Compound, Space group, System, experiment, Theory, Calculated band gap Eg [eV]
V2ZnN, #194, "(10-10) surface, 9.9 Å thick layer", -, HISS, 0.00
Cd4HgS4Se, #44, "(010) surface, 8.3 Å thick layer", -, HISS, 2.30
NiC4N2H8O4, #12, -, -, r2SCAN+rVV10, 1.87
GeSbTe, #52, "two-dimensional crystal, 1-layer slab", -, rVV10, 1.02
Mg3RhCu2, #123, "(110) surface, 11.1 Å thick layer", -, r²SCAN, 0.00
Mg5Zn, P-6m2, "(11-20) surface, 4.7 Å film", -, HSE06, 0.00
MoIr, P4/mmm, "(110) surface, 3.9 Å film", "bulk MoIr (Pmma): band gap 0 eV (a metal, no gap)", HSE06, 0.00
PdAg8, #139, "(110) surface, 12.1 Å thick layer", -, HSE06, 0.00
PtPd4Bi, -, "(010) slab, slab thickness of about 8 Å, indexed in the ordered cell, Pd atoms nearest the surface replaced with Zn", -, r²SCAN, 0.00
PtNi8, #139, "(100) surface, 15.0 Å thick layer", -, HSE06, 0.00
Hf2MnCo3, #166, -, -, HISS, 0.00
HfPt2S6, R-3, "sheet, 2 layers", -, evGW0@r2SCAN, 2.88
CdTe, Pnma, "(001) surface, 15.3 Å film", "bulk CdTe (F-43m): band gap 1.51 eV (single crystal, 300 K, optical absorption)", sX-LDA, 1.56
BeCd2SeTe2, #119, -, -, HSE06, 1.79
ScFeCo2Sb2, #31, "(010) surface, 8.2 Å thick layer", -, HISS, 0.00
KAuC2, P4/mmm, -, -, HSE12, 3.15
Al4Ni, #12, -, -, r²SCAN, 0.00
La2AsSe, #141, "(001) surface, 6.1 Å thick layer", -, HSE06, 0.00
BeZnTe2, #8, -, -, HSE06, 2.55
Cs2PbCl2Br2, #139, "(001) surface, 8.9 Å thick layer", -, HSE06, 3.29
SnGeSTe, #6, -, -, SCAN+rVV10, 0.52
ZrCrAlC, P-6m2, "(11-20) surface, 4.6 Å film", -, r²SCAN, 0.00
PtAu5Ag4, #123, "(110) surface, 8.1 Å thick layer", -, GGA-PBEsol, 0.00
Hf2Pt2S3Se5, Cm, -, -, sX-LDA, 0.73